Calculated properties

1. rhombohedral SrPbF₄ (space group R-3m): PBE hole mass (harmonic mean over directions) 5.491 m_e
2. orthorhombic Ta₂NbCN₂ (space group Amm2): r2SCAN+rVV10 density of states within about 0.2 eV of the Fermi level 0.211 states/eV per atom
3. CdI2-type magnesium diiodide (space group P-3m1), (0001) biaxial strain, ε = +0.8%: LDA theoretical smallest direct gap 3.323 eV
4. AuCuSnIn (space group P3m1): PBE (remark: doubtful: the k-mesh, or the interpolation on it, may be too coarse) density of states within about 0.2 eV of the Fermi level 0.367 states/eV per atom, mean Fermi velocity 10.15 10⁵ m/s
5. trigonal Al₇Ge₂Si₇ (space group P3m1): PBEsol energy of formation 0.29 eV/atom
6. cubic Ag₂AuSn (space group Fm-3m): PW91 density of states within about 0.2 eV of the Fermi level 0.300 states/eV per atom, mean Fermi velocity 10.72 10⁵ m/s
7. trigonal In₆As₅N (space group P31m), (0001) biaxial strain, ε = -2.4%: PBEsol theoretical band gap 0.00 eV
8. VSn3S7Se (space group P3m1), -1% biaxial strain in the (0001) plane: rev-vdW-DF2 strain normal to the (0001) plane 0.969 %
9. α-tungsten diphosphide, uniaxial strain ∥ [001]: +1.2%: r2SCAN lattice constant a 8.477 Å, lattice constant b 3.181 Å, lattice constant c 7.564 Å, density 9.205 g/cm³, mean distance to the nearest neighbour 2.387 Å, shortest distance from W to its first shell of neighbours 2.483 Å; vs lab value: WP2 (alpha, monoclinic OsGe2-type, C2/m): a = 8.49, b = 3.162, c = 7.456 Å (single crystal, single-crystal X-ray diffraction, on the paper's own axes); unstrained WP2 (α, C2/m): density = 9.3 g/cm³
10. Y3TaO7 (space group Cmcm): optB88-vdW theoretical smallest direct gap 3.534 eV
11. tetragonal dicesium chromium tetrachloride (space group I4/mmm), (001) biaxial strain, ε = +2%: SevenNet-l3i5 (machine-learned potential) volume 33.5 Å³/atom
12. tetragonal strontium iron niobate (space group P4/mmm): PBEsol net moment 0.32 μB/atom
13. full-Heusler MnNi₂Sn: revPBE+SOC density of states within about 0.2 eV of the Fermi level 0.644 states/eV per atom, mean Fermi velocity 4.499 10⁵ m/s, largest spin moment on one atom 3.599 μB
14. monoclinic HfNbC₂ (space group C2/c): PET-OMat-S (machine-learned potential) shear modulus (Hill average) 175.8 GPa, Young's modulus (Hill average) 429.5 GPa, highest zone-centre vibration of the computed cell 648.0 cm⁻¹, energy relative to the Pmmn order -1.528 meV/atom
15. orthorhombic Fe₂PtNi (space group Pmmm): PBE net moment 1.60 μB/atom
16. wolframite nickel tungsten oxide, biaxially strained by -3% in the (100) plane, cell otherwise fixed: PBE net moment 0.33 μB/atom
17. cubic dipotassium monoxide (space group Fm-3m): LDA (remark: without LO-TO splitting) top optical phonon 233 cm-1
18. orthorhombic Pb₃CdSeTe₃ (space group Pmmm): r2SCAN volume 31.7 Å³/atom
19. trigonal PbSn₂Se₃ (space group P-3m1): PBE (remark: without LO-TO splitting) top optical phonon 151 cm-1
20. rhombohedral NaLiTa₂O₆ (space group R3): r2SCAN theoretical band gap 3.79 eV
21. CrB-type strontium monosilicide, (100) biaxial strain, ε = -1.2%: PBE lattice constant a 4.849 Å, lattice constant b 11.25 Å, lattice constant c 3.998 Å, density 3.523 g/cm³, mean distance to the nearest neighbour 2.863 Å, shortest distance from Sr to its first shell of neighbours 3.254 Å; vs lab value: SrSi (Cmcm): a = 4.83, b = 11.33, c = 4.04 Å (diffraction, on the paper's own axes); unstrained SrSi (CrB type (CaSi isotype), Cmcm): density = 3.39 g/cm³ (single crystal)
22. tetragonal hafnium germanate (space group P-4m2): PBEsol energy of formation -2.48 eV/atom
23. ZrPb₃S₈, sheet, fixed ZrSn₃S₈ cell: HSE06 theoretical smallest direct gap 1.107 eV
24. Sn3Ge2SiN8 (space group Pm): revTPSS mean electron mass 0.18 m_e